- Sr2CaMoO6 in Fm-3m: DFT (PBEsol) volume per atom 13.8 Å³/atom; vs lab value: Sr2CaMoO6 (P21/c): volume = 13.79 Å³/atom (diffraction)
- ZrO2 in P42/nmc: DFT (PBE) volume per atom 11.6 Å³/atom; vs lab value: volume = 11.13 Å³/atom (diffraction)